Simulation summary

Co3Sn2Ge (space group P6/mmm, No. 191)
functional: r2SCAN
atomic volume: 16.2 A^3/atom

ordered Sn0.75Ge0.25Se2 (space group P-3m1, No. 164)
functional: r²SCAN+rVV10
atomic volume: 25.5 A^3/atom

BeW3O7 (space group P63, No. 173)
functional: r²SCANh
atomic volume: 10.2 A^3/atom

LaY3O6 (space group Ia-3, No. 206)
functional: r2SCAN
atomic volume: 15.8 A^3/atom

BaSr7Ga4Nb4O24 (space group P-4, No. 81)
functional: PBE0
atomic volume: 12.3 A^3/atom

BeScAlSnO6 (space group Pna21)
functional: r2SCAN
atomic volume: 10.2 A^3/atom

Zn2GeSe4 (space group I-42m)
functional: r²SCAN+rVV10
atomic volume: 24.0 A^3/atom

NiAs-type BaO (space group P63/mmc)
functional: r2SCAN
atomic volume: 21.2 A^3/atom

Ca10Cr4O17(PO4)2 (space group P1, No. 1)
functional: r²SCAN+U
atomic volume: 13.4 A^3/atom

Ag3Ge5P6 (space group I-43m, No. 217)
functional: r2SCAN
atomic volume: 19.9 A^3/atom
experiment: volume = 19.64 Å³/atom (diffraction)

Ca6La6ScGa6Al6Hf6SbO48 (space group R-3)
functional: r²SCANh
atomic volume: 12.9 A^3/atom

LiAl2O4H (space group P-3m1, No. 164)
functional: r2SCAN
atomic volume: 7.8 A^3/atom